DFT results

PBE run on monoclinic Fe₃CoMn₃ (Cm), +0.5% equibiaxial strain in (100) (remark: doubtful) finished: calculated energy band gap = 0.00 eV
LDA run on tetragonal Ba₂LiInO₄ (P4/mmm) finished: calculated energy band gap = 1.27 eV
r2SCANh run on rhombohedral SrLi₄CTe (R3m), under an applied pressure of 6 GPa finished: calculated energy band gap = 0.68 eV
PBEsol run on InAlSb2 (P3m1) finished: calculated energy band gap = 0.47 eV
SCAN run on orthorhombic TiSi₂O₆ (C222), ordering with P2 symmetry, 33% of pairs unlike finished: calculated energy band gap = 4.06 eV
HSE06@PBE run on defect chalcopyrite cadmium gallium selenide, -0.5% equibiaxial strain in (001) finished: calculated energy band gap = 2.10 eV; vs measured: unstrained CdGa2Se4 (I-4): band gap = 2.43 eV (single crystal, photoelectric measurements)
r2SCANh run on CdZnSSe (Pmm2), +1.6% uniaxial strain along [001], other dimensions held finished: calculated energy band gap = 1.88 eV; vs measured: Cd0.5Zn0.5S0.5Se0.5 (wurtzite, P63mc): band gap = 2.43 eV (film, 300 K, optical transmission)
PBE run on tetragonal LaNaTi₂O₆ (P4/mmm) finished: calculated energy band gap = 1.93 eV